Calculated properties

cubic CsVCl6 (F-43m)
functional: r2SCAN
computed min. direct gap: 1.131 eV

monoclinic C6H3Cl3 (C2/c), under biaxial strain of -1.6% in the (001) plane
functional: rVV10
computed min. direct gap: 3.499 eV

monoclinic GeSi13 (Cm), pressure: 0.5 GPa
functional: HSE06@PBE
computed min. direct gap: 1.298 eV

orthorhombic RuAs4 (C2221)
functional: HSE12s+SOC
computed min. direct gap: 1.349 eV
hole eff. mass (directional harmonic avg.): 0.507 m0

chalcopyrite-type CuPN2, under biaxial strain of +2.4% in the (001) plane
functional: LDA
computed min. direct gap: 2.021 eV

montroydite (mercuric oxide), under biaxial strain of -0.8% in the (010) plane
functional: r2SCAN+D3(BJ)
computed min. direct gap: 1.838 eV

orthorhombic C2Cl4N3P (Cmcm), pressure: 1 GPa
functional: LC-ωPBE
computed min. direct gap: 10.89 eV

monoclinic Ga5P3As2 (C2), +3.38% [010]/[001] shear strain
functional: HSE06
computed min. direct gap: 1.981 eV
E(ε) − E(0): 5.095 meV atom⁻¹
shear stress σs: 2.262 GPa
measured: GaP0.6As0.4 (alloy, F-43m): smallest direct gap 2.16 eV (polycrystal, 1e+17 carriers per cm³, 300 K, electroreflectance)

ZrGeSiN4 (Imma), -0.5% biaxial strain in the (001) plane
functional: HSE06
computed min. direct gap: 1.643 eV

tetragonal CdHg4Se5 (I-4), -4.5% biaxial strain in (001), no Poisson relaxation
functional: HSE06
computed min. direct gap: 0.242 eV

tetragonal BaCu2O2 (I41/amd), under biaxial strain of -3% in the (110) plane
functional: LDA
computed min. direct gap: 1.057 eV

trigonal MgSn2O3 (P3m1)
functional: HSE06
computed min. direct gap: 2.258 eV

Ca4H6BrCl (C2/m), +3% uniaxial strain along [010]
functional: r2SCAN
computed min. direct gap: 2.335 eV

Rb2K2MgP2 (R-3m)
functional: HSE06
computed min. direct gap: 1.289 eV

ZnP2 (Pna21), at 20 GPa
functional: HSE06
computed min. direct gap: 2.463 eV
hole eff. mass (directional harmonic avg.): 0.350 m0
measured: ZnP2 (P21/c) at ambient pressure: hole mass 4.27 m_e (along a, exciton reflectivity and transmission spectra); ZnP2 (P41212) at ambient pressure: smallest direct gap 2.46 eV (optical spectra)

cubic calcium titanate (Pm-3m)
functional: HSE06
computed min. direct gap: 3.940 eV
measured: CaTiO3 (orthorhombic perovskite, Pnma): smallest direct gap 3.5 eV (Gamma-Gamma, approximate)

MnZrO3 (R3c), +1.5% biaxial strain in the (0001) plane
functional: HSE06
computed min. direct gap: 4.466 eV
maximum local spin moment: 4.541 Bohr magnetons

C8H5ClN4 (P-1), at 3 GPa
functional: r2SCAN+rVV10
computed min. direct gap: 2.775 eV

tetragonal Pb3CdSSe3 (P4mm), +1% biaxial strain in (001), no Poisson relaxation
functional: rSCAN
computed min. direct gap: 0.630 eV

C5H11NO2 (P21/c), at 4 GPa
functional: r2SCAN+D3(BJ)
computed min. direct gap: 6.342 eV

orthorhombic SnPb2TeO4Br2 (Amm2)
functional: r2SCAN+SOC
computed min. direct gap: 1.853 eV

Ga2SnGeO7 (Cm)
functional: SG4
computed min. direct gap: 1.980 eV

rhombohedral sodium yttrium oxide (R-3m)
functional: PBEsol
computed min. direct gap: 4.367 eV

cubic Li6PSe5Cl (F-43m)
functional: WC
computed min. direct gap: 0.860 eV

LiAsO2 (P4/nmm)
functional: HSE06+D3
computed min. direct gap: 1.812 eV
median energy of optical transitions: 5.055 eV

triclinic C4Br4S3 (P-1), pressure: 3 GPa
functional: HSE06+D3
computed min. direct gap: 2.498 eV
hole eff. mass (directional harmonic avg.): 2.593 m0

orthorhombic Lu2SSe2 (Immm)
functional: HSE06
computed min. direct gap: 2.304 eV

orthorhombic silver oxide (Imma)
functional: HSE06
computed min. direct gap: 1.814 eV
measured: Ag2O (Pn-3m): band gap 1.4 eV

triclinic C28H30O2S2 (P-1)
functional: HSE06+D3(BJ)
remark: doubtful: the cell isn't fully relaxed
computed min. direct gap: 1.651 eV
hole eff. mass (directional harmonic avg.): 2.407 m0

tetragonal Y2NbVO8 (I-4m2), under biaxial strain of +1% in the (110) plane
functional: HSE06
computed min. direct gap: 4.995 eV
E(ε) − E(0): 1.438 meV atom⁻¹
half-trace of the in-plane stress tensor (compression negative): 1.801 GPa

La3CuZrS7 (P63), +1.2% biaxial strain in the (10-10) plane
functional: HISS
computed min. direct gap: 3.261 eV
hole eff. mass (directional harmonic avg.): 1.223 m0

rhombohedral PbSc2ZrO6 (R32)
functional: PBEsol
computed min. direct gap: 2.360 eV